Calculated properties

| compound | symmetry | system | theory | remark | result | observed |
|---|---|---|---|---|---|---|
| Al-doped anatase TiO2 with 2 Al substituting for Ti and 1 oxygen vacancy per 12 formula units | - | most stable configuration found, cell and ions fully relaxed, C2/m symmetry, ideal anatase axes (a ≤ b) | LDA | not checked against measurements | cell length a 3.634 Å; unit-cell dimension b 3.775 Å; c 9.622 Å; volume per formula unit 32.97 Å³; maximum deviation from 90° of the angles between lattice vectors 2.2 ° | - |
| Al5W | P6322 | - | PBEsol | - | a-axis length 4.8751 Å; c 8.829 Å | - |
| layered hexagonal (held flat) AlN with Sc on 50% of the cation sites, with the dopants confined to every second basal plane | - | stress-free, Al24Sc24N48 cell | LDA | - | a-axis lattice parameter 3.488 Å; lattice parameter c 4.294 Å | - |
| polar o-Hf0.5Zr0.5O2 with 6.25% of the cations replaced by Ce | - | (111) film, +1% biaxial strain, one Hf15Zr15Ce2O64 SQS | PBEsol | not checked against measurements | a-axis lattice parameter 5.280 Å; cell length b 5.086 Å; lattice parameter c 5.103 Å | - |
| Ba-substituted perovskite SrTiO3 (1 Ba on Sr sites per 4 formula units) | - | (110) film clamped to the lattice of SrRuO3, space group Pm, pseudocubic axes a ≤ b | PBEsol | not checked against measurements; functionals give different space groups; for one orientation of the dopants | cell length a 3.917 Å; unit-cell dimension b 3.917 Å; c 3.900 Å; volume per formula unit 59.83 Å³; avg. ∠M–X–M (X = anion linking MX₆ octahedra) 174.9 °; maximum deviation from 90° of the angles between lattice vectors 0.5 ° | - |
| MoPt2-type WPt2 | - | a is the shortest and c the longest lattice vector | r2SCAN | - | a-axis length 2.773 Å; unit cell dimension b 3.956 Å; c 8.300 Å | - |
| Ga2O3 | C2/m | β-gallia-type structure, axes b < c < a, β = 104° | PBEsol | - | a-axis length 12.291 Å; unit cell dimension b 3.052 Å; c 5.816 Å; beta 103.7 ° | - |
| scandium-doped AlN, hexagonal BN-like polymorph with planarity enforced, 8.33% cation-site doping | - | fully relaxed, single Al44Sc4N48 SQS | PBEsol | - | a-axis lattice parameter 3.336 Å; lattice parameter c 4.170 Å | - |
| rocksalt-structured GaN with 4.17% of its cation sites taken by Zn and 4.17% by Zr | - | fully relaxed, single Ga44Zn2Zr2N48 SQS | r²SCAN+rVV10 | not checked against measurements | a-axis lattice parameter 4.237 Å | - |
| polar orthorhombic (Pca21) Hf0.5Zr0.5O2 with Ga on 6.25% of the cation sites and compensating vacancies on 1.56% of the O sites | - | (001) film at -3% biaxial strain, one quasi-random Hf15Zr15Ga2O63 cell | r²SCAN+rVV10 | not checked against measurements | a-axis lattice parameter 5.086 Å; cell length b 4.876 Å; lattice parameter c 5.160 Å | - |
| Zn and Ti co-doped wurtzite Al0.67Sc0.33N (4.17% and 4.17% of cation sites, respectively) | - | fully relaxed, single Al28Sc16Ti2Zn2N48 SQS | r²SCAN+rVV10 | not checked against measurements | a-axis lattice parameter 3.279 Å; lattice parameter c 4.996 Å | - |
| wurtzite AlN with Si on 6.25% of the cation sites and compensating vacancies on 2.08% of the cation sites | - | (0001) film at 0% biaxial strain, one quasi-random Al44Si3N48 cell | r2SCAN | not checked against measurements | a-axis lattice parameter 3.098 Å; lattice parameter c 4.972 Å | - |
| zb-AlN:Cr with Cr on 8.33% of cation sites | - | fully relaxed, single Al44Cr4N48 SQS | r²SCAN+rVV10 | not checked against measurements | a-axis lattice parameter 4.378 Å | - |
| β-PdCu | - | - | r2SCAN | - | a-axis length 2.9798 Å | a = 2.988 Å |
| polar orthorhombic (Pca21) ZrO2 with Gd on 6.25% of the cation sites and compensating vacancies on 1.56% of the O sites | - | (111) film, -2% biaxial strain, one Zr30Gd2O63 SQS | PBEsol | not checked against measurements; the polar phase is strongly distorted | a-axis lattice parameter 5.177 Å; cell length b 5.076 Å; lattice parameter c 5.122 Å | - |
| rocksalt-structured GaN with 12.5% of its cation sites taken by Mg and 12.5% by Si | - | fully relaxed, single Ga36Mg6Si6N48 SQS | r²SCAN+rVV10 | not checked against measurements | a-axis lattice parameter 4.188 Å | - |
| Zn and Sn co-doped wurtzite AlN (12.5% and 12.5% of cation sites, respectively) | - | fully relaxed, single Al36Zn6Sn6N48 SQS | r²SCAN+rVV10 | not checked against measurements | a-axis lattice parameter 3.171 Å; lattice parameter c 5.095 Å | - |
| lanthanum-doped Al0.75Sc0.25N, hexagonal BN-like polymorph with planarity enforced, 8.33% cation-site doping | - | 0% biaxial strain relative to the wurtzite phase's (0001) plane, one Al32Sc12La4N48 SQS cell | LDA | not checked against measurements | a-axis lattice parameter 3.272 Å; lattice parameter c 4.565 Å | - |
| w-AlN:Cr with Cr at 33.3% of cation sites | - | fully relaxed, single Al32Cr16N48 SQS | LDA | not checked against measurements | a-axis lattice parameter 3.113 Å; lattice parameter c 4.916 Å | - |
| Mo3B2 | P4/mbm | - | r2SCAN | - | a-axis length 6.011 Å; c 3.144 Å | a = 6.002, c = 3.146 Å (D5a, tetragonal) |
| ytterbium-doped AlN, hexagonal BN-like polymorph with planarity enforced, 25% cation-site doping | - | fully relaxed, single Al36Yb12N48 SQS | r²SCAN+rVV10 | not checked against measurements | a-axis lattice parameter 3.438 Å; lattice parameter c 4.404 Å | - |
| lanthanum-doped GaN, hexagonal BN-like polymorph with planarity enforced, 8.33% cation-site doping | - | 0% biaxial strain relative to the wurtzite phase's (0001) plane, one Ga44La4N48 SQS cell | r2SCAN | not checked against measurements | a-axis lattice parameter 3.256 Å; lattice parameter c 5.475 Å | - |
| Mg-doped rocksalt ZnO with 8.33% of the cation sites substituted | - | fully relaxed, single Zn44Mg4O48 SQS | PBEsol | not checked against measurements | a-axis lattice parameter 4.260 Å | - |
| polar orthorhombic (Pca21) ZrO2 with Gd on 6.25% of the cation sites and compensating vacancies on 1.56% of the O sites | - | fully relaxed, single Zr30Gd2O63 SQS | r²SCAN+rVV10 | not checked against measurements | a-axis lattice parameter 5.277 Å; cell length b 5.088 Å; lattice parameter c 5.124 Å | - |
| w-AlN:B with B at 6.25% of cation sites | - | fully relaxed, single Al45B3N48 SQS | PBEsol | not checked against measurements | a-axis lattice parameter 3.080 Å; lattice parameter c 4.933 Å | - |
| rutile TiO2 with 1 Ti replaced by Zr in a supercell of 8 formula units | - | film orientation: (110), biaxial strain: 0%, space group: C2/m, axes: ideal rutile cell with a ≤ b | PBEsol | not checked against measurements; for one orientation of the dopants | cell length a 4.634 Å; unit-cell dimension b 4.634 Å; c 2.981 Å; volume per formula unit 32.01 Å³; maximum deviation from 90° of the angles between lattice vectors 0.8 ° | - |
| Lu/Nb co-substituted Pca2₁ ZrO2 (Lu on 6.25% of cation sites, Nb on 6.25% of cation sites) | - | fully relaxed, single Zr28Lu2Nb2O64 SQS | r2SCAN | not checked against measurements | a-axis lattice parameter 5.287 Å; cell length b 5.072 Å; lattice parameter c 5.099 Å | - |
| Pca2₁ Hf0.5Zr0.5O2 with an uncompensated oxygen-vacancy concentration of 1.56% of the O sublattice | - | (001) film, +2% biaxial strain, one Hf16Zr16O63 SQS | PBEsol | not checked against measurements | a-axis lattice parameter 5.345 Å; cell length b 5.135 Å; lattice parameter c 4.985 Å | - |
| LiAg2Ge | Fm-3m | - | r2SCAN | - | a-axis length 6.363 Å | a = 6.326 Å (diffraction) |
| polar orthorhombic (Pca21) HfO2 with La on 3.12% of the cation sites and Nb on 3.12% of the cation sites | - | stress-free, one quasi-random Hf30LaNbO64 cell | PBEsol | not checked against measurements | a-axis lattice parameter 5.242 Å; cell length b 5.036 Å; lattice parameter c 5.060 Å | - |
| wurtzite Al0.67Sc0.33N with Zn on 12.5% of the cation sites and compensating vacancies on 4.17% of the N sites | - | fully relaxed, single Al26Sc16Zn6N46 SQS | PBEsol | not checked against measurements | a-axis lattice parameter 3.316 Å; lattice parameter c 4.924 Å | - |
| B2 RuGa | Pm-3m | - | RPBE | - | a-axis length 3.048 Å | a = 3.01 Å (CsCl type) |